Calculated properties

When a (001) slab of Y3Ge2Si2 (C2/m) (20.0 Å thick) is calculated with vdW-DF3-opt1, the DOS within ~0.2 eV of EF is 0.478 states/eV per atom.
When a slab model of the (010) surface of WSi2C3 (thickness ≈ 14 Å, indices referred to the ordered cell, Ge substituted for the outermost C) is calculated with HISS, the DOS within ~0.2 eV of EF is 0.185 states/eV per atom.
When RhAu4 (I4/m) is calculated with r2SCAN meta-GGA, the formation energy from the elements is 0.09 eV/atom.
We ran PBEsol+D3(BJ) on ordered GaTe0.5Se0.5 (P3m1) and found that its calculated bandgap energy is 0.19 eV. Measurements on GaTe0.5Se0.5 (alloy, monoclinic, C2/m) find a band gap of 1.8 eV (nanostructure, photoluminescence).
When neutral interstitial Ru (Ru_i) in KRuTeO6 (P312) (27-atom host supercell, chemical potentials taken from the elemental phases) is calculated with r2SCAN+D3(BJ) (remark: not the ground state; doubtful: it includes the strain energy of another functional's geometry), the energy of formation is -0.52 eV.
When neutral antisite Si on the Al sublattice (Si_Al) in a sheet of AlPSiS (48 atoms/cell) is calculated with HSE06 hybrid DFT (remark: doubtful), the M_tot per cell is 1 μB.
When a neutral vacancy on the S sublattice (V_S) in tavorite LiFeSO4F (P-1) (32 atoms/cell) is calculated with HISS (remark: doubtful: a reported test of magnetic order or of stability may not show what is said of it), the M_tot per cell is 0.000 μB and the maximum atom-resolved spin moment is 4.171 μB.
We ran DFT-LDA on Ir2CuZn3 (P2/m) and found that its DOS within ~0.4 eV of EF is 0.276 states/eV per atom.